| Crystal | Symmetry | Case | experimental value | Functional | Result |
|---|---|---|---|---|---|
| TaWMo | I4mm | - | - | DFT-PBEsol | phonon-induced electrical resistivity parallel to the basal plane at room temperature 3.407 uOhm cm; phonon resistivity ρph parallel to c at room temperature 4.193 uOhm cm; dimensionless electron–phonon coupling λel-ph 0.168; electron mean free path λ (300 K) 27.12 nm |
| rock-salt SrS | - | +2.4% [111] uniaxial strain | unstrained SrS (Fm-3m): band gap 4.32 eV (an indirect gap, at an unstated temperature) | DFT (LDA) | calculated E_gap 2.15 eV |
| InBPSb | P3m1 | - | - | PET-MAD-S 1.6 (machine-learned potential) | E_form 0.03 eV atom⁻¹ |
| silver subfluoride (Ag2F) | P-3m1 | +2% uniaxial strain along [1-100] | - | DFT-PBEsol | lowest optical-branch frequency at the BZ center (negative for an imaginary mode) 80.12 1/cm; dimensionless electron–phonon coupling λel-ph 0.285; electron mean free path λ (300 K) 15.78 nm |
| Ta3Ru2Ti | P4/mmm | - | - | DFT-PBEsol | E_form -0.27 eV atom⁻¹ |
| LaScO3 | P-6m2 | under 3 GPa pressure | LaScO3 (Pnma) at ambient pressure: volume 13.31 Å³/atom (diffraction) | PET-OMAD-S (machine-learned potential) | V/N 18.2 Å3/atom |
| ordered GaP0.75As0.25 | R3m | - | - | DFT (LDA) | E_form -0.38 eV atom⁻¹ |
| TiSi3C4 | P-4m2 | (001) in-plane biaxial strain of +1% | - | DFT-PBEsol | V/N 11.1 Å3/atom |